DFT results

GW (G0W0 from HSE06) predicts that trilithium arsenide (Immm) has a calculated electronic band gap of 1.91 eV.
optB88-vdW predicts that a 2D sheet of titanium(IV) selenide (R-3m) (3 layers) has a calculated electronic band gap of 0.00 eV. In the lab, TiSe2 (normal phase, 3 trilayers, P-3m1) shows a band gap of 0.04 eV (few layers, film, 3 layers, 300 K, ARPES lineshape fitting).
HISS predicts that a Cd$_{2}$MgSTe$_{2}$(010) slab (Imm2) (19.9 Å film) has a calculated electronic band gap of 2.43 eV.
HSE gives the (101) surface of V3B2 (P4/mbm) (9.2 Å film) a calculated electronic band gap of 0.00 eV. As measured, bulk V3B2 (P4/mbm) has a band gap of 0 eV (metallic, no gap).
OFR2 gives the (010) surface of NiSn2 (Pnma) (8.0 Å film) a calculated electronic band gap of 0.00 eV.
HSE predicts that a Cu3Au-type InPt$_{3}$(311) slab (3.6 Å film) has a calculated electronic band gap of 0.00 eV. In experiments on bulk InPt3 (Cu3Au type, Pm-3m), the band gap is 0 eV (a metal, no gap).
GGA-PBEsol predicts that a La$_{3}$GeN(100) slab (P4/mbm) (10.5 Å film) has a calculated electronic band gap of 0.00 eV.
PBEsol+DMFT predicts that Ni$_{3}$PtFe$_{3}$Mn (Cm) (remark: not the ground state) has a calculated electronic band gap of 0.00 eV.
r2SCANh gives the (010) surface of CdPbAsP (Cc) (4.3 Å film) a calculated electronic band gap of 1.46 eV.
mBJ gives Y₄CaBaO₈ (F4̄3m, no. 216) a calculated electronic band gap of 5.40 eV.
WC predicts that a Cu$_{4}$Pt$_{5}$(110) slab (I4/mmm) (11.4 Å film) has a calculated electronic band gap of 0.00 eV.
GGA-PBEsol predicts that a MgRbSbBr$_{6}$(11-20) slab (P312) (14.1 Å film) has a calculated electronic band gap of 2.73 eV.
GGA-PBEsol gives a L-Mg$_{2}$NF(110) slab (8.9 Å film) a calculated electronic band gap of 0.78 eV.
GGA-PBEsol gives Co$_{2}$Sr$_{6}$C$_{6}$P$_{5}$N (Pm) a calculated electronic band gap of 0.49 eV.
HSE predicts that an AgCo(10-10) slab (P-3m1) (4.7 Å film) has a calculated electronic band gap of 0.00 eV.
HISS gives a slab model of the (11-20) surface of AuLaAs (about 9 Å thick (on the ordered crystal's own axes), with Ni for the outermost Au) a calculated electronic band gap of 0.00 eV.
r²SCAN predicts that a CaSr$_{2}$BN$_{3}$(110) slab (P4/mmm) (10.4 Å film) has a calculated electronic band gap of 1.24 eV.
r2SCAN+D3(BJ) gives Ga$_{2}$Y$_{4}$O (I4/mmm) a calculated electronic band gap of 0.00 eV.
GGA-PBEsol predicts that La$_{6}$LuYO$_{2}$ (Pmma) has a calculated electronic band gap of 0.00 eV.
HSE predicts that a ZnSc$_{2}$Mg(110) slab (P4mm) (6.6 Å film) has a calculated electronic band gap of 0.00 eV.
vdW-DF-C09 predicts that a Rh$_{2}$LaSbAs(100) slab (P4/nmm) (4.4 Å film) has a calculated electronic band gap of 0.00 eV.
HSE predicts that Tl2PtCl4Br2 (I4/mmm) has a calculated electronic band gap of 2.49 eV.
HSE predicts that a CuAgYLa(110) slab (P4mm) (5.0 Å film) has a calculated electronic band gap of 0.00 eV.
HSE predicts that Zr5TiZn6 (Cmmm) has a calculated electronic band gap of 0.00 eV.
HSE03 gives MgCs$_{2}$I$_{4}$ (I4/mmm) a calculated electronic band gap of 3.32 eV.
HSE predicts that the (100) surface of BaMnFeP2 (I-4m2) (7.6 Å film) has a calculated electronic band gap of 0.00 eV.
r2SCAN+rVV10 predicts that Pt$_{3}$PdCoFe$_{5}$ (Pmm2) has a calculated electronic band gap of 0.00 eV.
HISS gives a Co$_{2}$VSi$_{3}$(11-20) slab (R3m) (7.5 Å film) a calculated electronic band gap of 0.00 eV.
HISS gives SrLaO4 (Cm) a calculated electronic band gap of 0.00 eV.
GAM predicts that Zn$_{2}$Ag$_{2}$CaBa (P-3m1) has a calculated electronic band gap of 0.00 eV.
r2SCAN+SOC gives a Zn$_{2}$Pd$_{8}$As(001) slab (Immm) (13.2 Å film) a calculated electronic band gap of 0.00 eV.
vdW-DF2 gives an InPt$_{2}$Np$_{2}$(100) slab (P4/mbm) (7.6 Å film) (remark: not the ground state) a calculated electronic band gap of 0.00 eV.